Pb5S4Se [No. 12], under biaxial strain of -1.5% in the (001) plane by SevenNet-l3i5 (machine-learned potential) => cell volume per atom 27.2 Å³ per atom
TaNbN2 (tantalum niobium nitride) [No. 7] by DFT-PBEsol => cell volume per atom 10.7 Å³ per atom
ZnS (zinc(II) sulfide) [No. 186], ε_[0001] = +0.75%, uniaxial by PET-MAD-S 1.6 (machine-learned potential) => cell volume per atom 19.7 Å³ per atom [expt.: unstrained ZnS (16-layer polytype, P63mc): volume = 19.78 Å³/atom (diffraction)]
MnFeGa2F10 (manganese iron gallium fluoride) [No. 12], under biaxial strain of -1.5% in the (001) plane by DFT-PBE => cell volume per atom 13.3 Å³ per atom
Co-Pd-Ni compound CoPdNi2 [No. 119] by DFT-PBEsol => cell volume per atom 11.5 Å³ per atom
CsLiAu2Cl6 (cesium lithium gold chloride) [No. 119], pressure: 3 GPa by DFT-PBEsol => cell volume per atom 24.8 Å³ per atom
smithsonite (ZnCO3) [R-3c] by DFT-PBE => cell volume per atom 9.8 Å³ per atom [expt.: volume = 9.39 Å³/atom (diffraction)]
B2NAs [No. 160] by SevenNet-0 (machine-learned potential) (remark: doubtful: it relaxed to a cell whose proportions differ from the given one's by over 8%) => cell volume per atom 9.3 Å³ per atom
In4B2P5As [No. 6] by PET-OMAD-S (machine-learned potential) => cell volume per atom 20.3 Å³ per atom
CsCl-type HgLi by PW91 => cell volume per atom 17.4 Å³ per atom [expt.: volume = 17.76 Å³/atom (diffraction)]
SbF3 [Pnma] by DFT-PBEsol => cell volume per atom 15.2 Å³ per atom [expt.: SbF3 (Ama2): volume = 16.76 Å³/atom (diffraction)]
PtTe (platinum telluride) [No. 166] by PBE+D3(BJ) => cell volume per atom 22.2 Å³ per atom [expt.: volume = 22.65 Å³/atom (diffraction)]
MnRuP2 [P21/m], -1.5% biaxial strain in the (100) plane by DFT-PBEsol => cell volume per atom 11.9 Å³ per atom
TaWO4 (tantalum tungsten oxide) [No. 65], pressure: 5 GPa by DFT-PBEsol => cell volume per atom 11.2 Å³ per atom
WMo3S2Te6 [Imm2], -2.25% uniaxial strain along [100] by rev-vdW-DF2 => cell volume per atom 23.3 Å³ per atom
rhombohedral iron trifluoride [No. 167] by SevenNet-l3i5 (machine-learned potential) => cell volume per atom 14.0 Å³ per atom [expt.: volume = 12.98 Å³/atom (diffraction)]
AlPO4 [I-4], +1% biaxial strain in the (001) plane by DFT (r2SCAN) => cell volume per atom 15.6 Å³ per atom [expt.: unstrained AlPO4 (I-4): volume = 12.94 Å³/atom (diffraction)]
Sc2GaN3 [I4/mmm] by PET-OMat-S (machine-learned potential) => cell volume per atom 11.1 Å³ per atom
ScGaAl2O6 (scandium gallium aluminum oxide) [No. 146] by MACE-MPA-0+D3(BJ) (machine-learned potential) => cell volume per atom 9.5 Å³ per atom
HfZrO4 (hafnium zirconate) [No. 7], ε_[100] = -0.5%, uniaxial by DFT-PBE => cell volume per atom 11.9 Å³ per atom
C15 Al2Sc [No. 227] by DFT-PBE => cell volume per atom 18.2 Å³ per atom
SrTiO3 (strontium titanium oxide) [No. 38] by rigid-ion Morse (force field) (remark: doubtful) => cell volume per atom 12.1 Å³ per atom [expt.: SrTiO3 (Pm-3m): volume = 11.91 Å³/atom (diffraction)]
RuIrCu4Al6 [P2/m] by DFT (LDA) => cell volume per atom 13.6 Å³ per atom
LaCeBr6 [P-6], +2% uniaxial strain along [11-20] by PET-OMat-S (machine-learned potential) => cell volume per atom 32.4 Å³ per atom